Calculated properties

GGA-PBEsol run on NbTaHfC₃ [Imm2] finished: E_f = -0.79 eV/atom
r²SCAN run on ordered In₀.₂Ga₀.₈P₀.₂As₀.₈ [R3m], under an applied pressure of 1 GPa finished: volume per atom = 23.0 Å^3/atom
DD-r²SCANH+SOC run on Y2InSbO7 [Ama2], on the lattice of Y2InBiO7 finished: calculated E_g = 5.22 eV [lab value: unstrained Y2InSbO7 (pyrochlore, Fd-3m): optical gap = 2.62 eV]
LDA run on PbRu₂Cr [R3̄m], lattice fixed to that of CrRu₂Sn finished: DOS within ~0.4 eV of E_F = 0.653 states/eV per atom, maximum site-projected spin moment = 2.180 μB
r²SCAN run on GaCuRhMg [F4̄3m] finished: density ρ = 7.791 g/cm^3, mean nearest-neighbour (NN) spacing = 2.622 Å, unit-cell parameter a = 6.056 Å, mean bond length between the Cu site and its 8 nearest neighbours = 2.622 Å
r²SCAN run on MgMoN2 [P63/mmc] finished: E_f = -1.07 eV/atom
LAK run on In₄V₂Hf [I4/mmm] (remark: doubtful: it includes the strain energy of another functional's geometry) finished: E_f = 0.15 eV/atom
GGA-PBEsol run on Ni₂HfGe [P6₃/mmc] finished: DOS within ~0.2 eV of E_F = 0.657 states/eV per atom, shear modulus (VRH average) = 90.10 GPa, Young's modulus (Voigt–Reuss–Hill average) = 232.8 GPa, stiffness matrix element C11 = 318.5 GPa, stiffness matrix element C12 = 149.3 GPa, stiffness matrix element C13 = 110.2 GPa
SG4 run on AlYCO [R3̄m] finished: volume per atom = 13.1 Å^3/atom
rev-vdW-DF2 run on AuZnGe [F-43m] finished: lowest ω_opt(Γ) (< 0 if imaginary) = 142.5 1/cm
GGA-PBEsol run on NiSbSe [Pmn21], on the lattice of CuSbSe finished: total EPC strength λ = 0.366, electronic mean free path at T = 300 K = 6.111 nm
GGA-PBEsol run on Co₅Ag₂ [I4/mmm] finished: lowest ω_opt(Γ) (< 0 if imaginary) = 72.14 1/cm
r²SCAN run on InAlCdGeSbAs₃ [P1] finished: volume per atom = 26.9 Å^3/atom
GGA-PBEsol run on BiCu₂CsCl₆ [R3̄], -3% [0001] uniaxial strain (remark: without LO-TO splitting) finished: ω_max(Γ) = 281 1/cm
MACE-MPA-0 (machine-learned potential) run on TiNa₂TeO₆ [Fm3̄m] finished: volume per atom = 11.8 Å^3/atom
MACE-MPA-0 (machine-learned potential) run on PdP₂O₆ [Pmna], +1.5% [100] uniaxial strain finished: volume per atom = 15.4 Å^3/atom [lab value: unstrained PdP2O6 (Pmna): volume = 13.41 Å³/atom (diffraction)]